## Zr2N2O in C2/m, neutral N vacancy (5-fold site), 30-atom cell, from the pure elements
MACE-MPA-0 (machine-learned potential) results
formation energy: 2.70 eV

## C₄MoTi₂Zr in R3m, #160, neutral molybdenum-on-zirconium antisite defect, 32 atoms per supercell
DFT (r2SCAN) results
average outward relaxation of the first-neighbor shell around the defect: -0.080 Å
largest displacement of a host atom: 0.161 Å

## Ti2Rh in I4/mmm
DFT-PBEsol results
density of states within about 0.4 eV of the Fermi energy: 0.631 states/eV per atom

## Al₇As₆Sb in Cm, #8
DFT (r2SCAN) results
lattice parameter along the a axis: 13.48 Å
unit cell dimension b: 4.067 Å
lattice parameter c: 12.19 Å

## GaAl3P3As, (11-20) film, about 10 Å thick (on the ordered crystal's own axes), with N for the outermost As
DFT-PBEsol results
conduction band minimum below the vacuum level: 3.82 eV

## Cd₂MgSSe₂ in Imm2, #44, bismuth-on-selenium substitution, 1-in-10 replacement
AM05 results
net spin magnetic moment per cell: 0.997 Bohr magnetons
largest single-site spin moment (m_max): 0.269 Bohr magnetons

## Ca2MgAg4Al3 in P-4m2, Mn substituting for Mg, 1 in 4
DFT-PBEsol results
density of states within about 0.4 eV of the Fermi energy: 0.524 states/eV per atom
spin polarisation near the Fermi level: -4.40 %
net spin magnetic moment per cell: 3.796 Bohr magnetons
largest single-site spin moment (m_max): 3.849 Bohr magnetons

## NiAs-type magnesium telluride, rhodium-on-magnesium substitution, 1-in-18 replacement
hybrid DFT (HSE06) results
calculated maximum gap around the Fermi energy: 0.301 eV
calculated energy separation between the highest filled and lowest empty states: 0.000 eV
net spin magnetic moment per cell: 1 Bohr magnetons
largest single-site spin moment (m_max): 0.841 Bohr magnetons
experiment: undoped MgTe (F-43m): band gap 3.6 eV

## Ge₂Ni₄Si₂Ti₃ in C2/m, #12, zinc-on-nickel substitution, 1-in-12 replacement
AM05 results
remark: doubtful: it includes the strain energy of another functional's geometry
substitution energy E_sub: 1.48 eV

## Fe4CoNi15 in P4/mmm, Al substituting for Fe (site 1 of 2), 12.5% Al
DFT-PBEsol results
density of states within about 0.4 eV of the Fermi energy: 0.964 states/eV per atom
spin polarisation near the Fermi level: -60.98 %
net spin magnetic moment per cell: 41.55 Bohr magnetons
largest single-site spin moment (m_max): 2.875 Bohr magnetons

## IrNi6Ag in Fmmm
DFT (r2SCAN) results
V/N: 11.9 Å^3/atom

## Ta2Ru in P-3m1
DFT (LDA) results
density of states within about 0.4 eV of the Fermi energy: 0.552 states/eV per atom

## AgAu₈Zn₅ in I-4, #82, magnesium-on-zinc substitution (site 1 of 2), 1-in-10 replacement
r²SCAN+SOC results
substitution energy E_sub: -0.51 eV

## SrCrNiP2 in I-4m2, (100) surface, 7.6 Å film
DFT-PBEsol results
remark: doubtful
E_vac − E_F: 3.97 eV

## HfP₆Zr₅ in C2/m, #12, titanium-on-zirconium substitution (site 3 of 3), 1-in-15 replacement
DFT (r2SCAN) results
density of states within about 0.4 eV of the Fermi energy: 0.511 states/eV per atom

## AlCr₇Ta₃V in P3m1, #156, neutral missing chromium atom (site 2 of 3), 36 atoms per supercell
DFT-PBEsol results
density of states within about 0.4 eV of the Fermi energy: 0.936 states/eV per atom

## Fe2PtB2 in P4/mbm
DFT (r2SCAN) results
transverse sound velocity v_t of the polycrystalline aggregate: 3.079 km s⁻¹
Debye temperature Θ_D from the average sound velocity: 474.9 K

## A15 Nb₃Pt, lithium-on-niobium substitution, 1-in-24 replacement
DFT-PBEsol results
density of states within about 0.4 eV of the Fermi energy: 0.958 states/eV per atom

## Ir₂Rh₃ in P2₁/m, #11
PET-OMAD-S (machine-learned potential) results
K_0: 318 GPa

## SrPdSb in I41md, neutral Sb vacancy, 30-atom cell, from the pure elements
PET-OMat-S (machine-learned potential) results
formation energy: 2.32 eV

## (11-20) Cl₆GeRbSc surface in P312, #149, t_film = 6.7 Å
DFT (r2SCAN) results
mean distance to the closest neighbouring atom: 2.466 Å
geometric slab thickness excluding atomic radii: 5.976 Å
min. internuclear distance: 2.250 Å

## HfMgSc in P4/nmm, #129
r²SCAN+SOC results
remark: doubtful: it includes the strain energy of another functional's geometry
heat of formation: -0.03 eV per atom

## Co₂CuNbTa₂ in I4/mmm, #139
MACE-MPA-0 (machine-learned potential) results
heat of formation: -0.05 eV per atom

## CoFe₉MnPt in P4mm, #99, silver-on-iron substitution (site 2 of 6), 1-in-18 replacement
DFT-PBEsol results
substitution energy E_sub: 1.69 eV